First-principles data

r²SCAN+U predicts that NiV₂O₅ [Cc] has a net magnetization of 0.00 μB/atom.

r²SCAN predicts that Li₇Au₃Bi₆ [I4̄3d] has a net magnetization of 0.00 μB/atom.

r²SCAN+rVV10 predicts that In₂SiSe₅ [Pc] has a density of 4.87 g/cc, an energy above the convex hull of competing phases of 23 meV/atom and a cohesive energy (E_coh) of 3.54 eV per atom.

r²SCAN+U+rVV10 predicts that CrTiF8 [P-1] has a density of 3.46 g/cc and an energy above the convex hull of competing phases of 53 meV/atom.

HSE06 fit to orders predicts that FeMoO4 [I41md] (transition: Néel) has a Curie-Weiss temperature from HSE06 energy mapping of -539 K.

HSE06 predicts that RbKAgBi [Ama2] has a calculated band gap Eg of 1.33 eV.

r²SCAN predicts that the (101̄0) facet of FeRu₃ [P6₃/mmc] has a work function of 4.81 eV.

r²SCAN gives BaMnSbSe₄ [P2₁/c] a density of 5.23 g/cc, an energy above the convex hull of competing phases of 133 meV/atom, a cohesive energy (E_coh) of 3.53 eV per atom and a density of states at the Fermi level of 0.09 per eV per atom.

r²SCAN gives VCoAs [Pnma] a compression modulus of 171 GPa.

r²SCAN predicts that Mo₄Si [I4/mmm] has a V/N of 15.4 Å³/atom.

r²SCAN predicts that Cr₂Nb₁₃O₁₅ [C2/m] (remark: the magnetic order is undecided) has a highest magnetic moment on any atom of 2.08 μ_B, a μ0M of 0.00 T, a modulus of the electron spin polarization P(EF) of 0.00 % and an energy of the lowest non-ferromagnetic order relative to the ferromagnetic state of -3 meV per magnetic atom.

r²SCAN gives Tl₅Y₃S₁₂ [C2] a density of 5.21 g/cc, an energy above the convex hull of competing phases of 66 meV/atom and a cohesive energy (E_coh) of 3.96 eV per atom.

r²SCAN predicts that MnCoGe [P6₃mc] (remark: the magnetic order is undecided) has a net magnetization of 1.46 μB/atom. As measured, MnCoGe (Pnma) has a saturation moment per atom of 1.29 μB (polycrystal, 2 K, magnetometry to 7 T).

r²SCAN gives CaScCF [R-3m] a calculated band gap Eg of 1.08 eV.

AFQMC on cohesion (with the RPA's size correction) gives wolframite-type ZnMoO₄ an atomisation energy per atom calculated with AFQMC of 5.04 eV per atom and a proportion of the cohesion energy arising from correlation effects of 56 %.

the RPA on the rivals' mixture (on r²SCAN's orbitals) gives Be2AlO2N [R3m] a RPA energy with respect to decomposition products of 103 meV/atom.

r²SCAN+rVV10 predicts that NaLiS [Pnma] has a V/N of 16.8 Å³/atom.

r²SCAN gives CaNdCo₂ [R3m] a compression modulus of 39 GPa.

r²SCAN predicts that Au₂AgGa [Pmmn] has a calculated band gap Eg of 0.00 eV.

r²SCAN+rVV10 gives YC [I4̄2d] a V/N of 16.0 Å³/atom.

r²SCAN gives Cu₅NbO₄ [P4/n] a V/N of 12.9 Å³/atom.

r²SCAN+rVV10 predicts that Co₃Sn₃As₄ [P2₁/c] has a net magnetization of 0.07 μB/atom.

r²SCAN predicts that TaW2Mn4B4 [I4/mmm] has a V/N of 10.5 Å³/atom.

r²SCAN predicts that Nb₂Mo₂C₃ [C2/m] has a shear modulus of 124 GPa and a Young's modulus E of 314 GPa.

r²SCAN predicts that Li₂₂Cu₄O₁₃ [C2/m] has a formation energy per atom of -1.75 eV per atom.

r²SCAN+rVV10 gives Ge2Bi5 [R-3m] a net magnetization of 0.00 μB/atom.

r²SCAN gives the (103) facet of RuRe₂O₆ [P4₂/mnm] a surface energy of 1.32 J m⁻².

r²SCAN gives TiMo₃Mn₆Ge₂ [P3m1] (remark: the magnetic order is undecided) a net magnetization of 0.00 μB/atom.

r²SCAN+rVV10 predicts that ZrP₂ [Pnma] has a net magnetization of 0.00 μB/atom.

r²SCAN+rVV10 gives Bi₂Zn₂Mn₃In₄Te₈ [P3̄m1] a density of 5.90 g/cc, an energy above the convex hull of competing phases of 93 meV/atom, a cohesive energy (E_coh) of 2.95 eV per atom and a density of states at the Fermi level of 0.04 per eV per atom.

r²SCAN+rVV10 gives YCr₂As₃ [P6₃/mmc] a V/N of 19.0 Å³/atom.

r²SCAN gives the (012) surface of SmGdCrNiSi4 [Pmmn] a work function of 2.99 eV.